Simulation summary

Q: What does HSE06 give for the (11-20) surface of rhombohedral PbCdSSe (No. 160) (6.3 Å thick layer)?
A: The calculated minimum direct energy gap is 2.470 eV.

Task: estimate the PBEsol result for In4Se3S (Pm).
Answer: mass density 6.055 g/cm³, nearest-neighbor distance averaged over all atoms 2.607 angstrom, cell length a 4.467 angstrom, unit-cell edge length b 4.083 angstrom, lattice constant c 10.95 angstrom and angle between the a and c axes of the conventional cell 90.41 deg

Q: What does PBE give for the (111) surface of fluorite calcium fluoride (6.3 Å thick layer)?
A: The calculated band gap Eg is 6.51 eV.
In the lab, bulk CaF2 (Fm-3m) shows an optical gap of 11.2 eV (VUV reflectance).

Q: What does WC give for the (001) surface of tetragonal TiAu2 (No. 139) (12.7 Å thick layer) (remark: doubtful: it includes the strain energy of another functional's geometry)?
A: The surface energy is 1.93 J/m2.

Q: What does r²SCAN give for the (100) surface of tetragonal ThBi2 (No. 129) (4.5 Å thick layer)?
A: The surface energy is 0.68 J/m2.

Q: What does PET-OMAD-S (machine-learned potential) give for the (10-10) surface of AgNiSn2 (P-3m1) (14.3 Å film)?
A: The surface energy is 0.87 J/m2.

Task: estimate the PBEsol result for a (110) film of CoNiAl2 (about 8 Å thick, with In for the outermost Al).
Answer: nearest-neighbor distance averaged over all atoms 2.434 angstrom, thickness between the outermost atoms 7.020 angstrom and first-neighbor distance from a substitutional site to the film's host atoms 2.535 angstrom

Task: estimate the r²SCAN result for a neutral Zr vacancy in t-zirconium dioxide (supercell size: 24 atoms).
Answer: calculated largest Eg near the Fermi energy 3.016 eV and calculated gap between the highest occupied and lowest unoccupied levels 0.894 eV
Experimentally, undoped ZrO2 (tetragonal, P42/nmc) has a band gap of 5.8 eV.

Task: estimate the PBEsol result for rhombohedral NaMoSO (No. 160).
Answer: cell volume per atom 13.4 Å3/atom

Q: What does HSE06 give for a neutral P vacancy in hexagonal AlBNP (No. 187) (+1.5% biaxial epitaxial strain on (0001) (ordered-phase indexing), 48-atom simulation cell)?
A: The calculated largest Eg near the Fermi energy is 1.346 eV, the calculated gap between the highest occupied and lowest unoccupied levels is 1.346 eV, the net spin magnetisation per cell is 1 Bohr magnetons and the max. atomic spin moment ms is 0.395 Bohr magnetons.

Q: What does r²SCAN give for CdPd5Au3In3Sn3 (P31m) (far pair)?
A: The cell length a is 7.803 angstrom, the lattice constant c is 11.39 angstrom and the shortest Cd–Cd distance is 5.693 angstrom.

Task: estimate the r2SCAN+SOC result for the (101) surface of Th2Al (I4/mcm) (9.0 Å film) (remark: doubtful: it includes the strain energy of another functional's geometry).
Answer: surface energy 1.31 J/m2